1. Cu₃CrAs₂ [P4̄m2, no. 115]: PBEsol+DMFT calculated band gap 0.00 eV
2. PdNb₂ [Fmmm, no. 69], +1% biaxial strain parallel to (100), zero out-of-plane strain: LDA mean density of states in a window of roughly ±0.2 eV centred on EF 0.710 states/eV per atom, average vF 5.120 10⁵ m/s, ΔE vs. the undeformed cell 4.153 meV/atom, average in-plane normal stress (+ tensile, − compressive) 4.382 GPa
3. HRhO₂ [Pmn2₁, no. 31]: r²SCAN+D3(BJ) crystal density 6.040 g cm⁻³, mean nearest-neighbour (NN) spacing 1.506 angstrom, lattice parameter a 3.081 angstrom, b-axis length 6.026 angstrom, c 4.025 angstrom, avg. 1NN shell distance (O site) 1.834 angstrom
4. 3R-MoS2 [R3m], +1.5% uniaxial strain along [11-20]: r²SCAN+D3(BJ) (remark: without LO-TO splitting) highest phonon wavenumber at q = 0 (without LO–TO splitting) 468 cm⁻¹ [measured: unstrained MoS2 (P63/mmc): highest zone-centre phonon = 470 cm⁻¹ (300 K, infrared reflectivity)]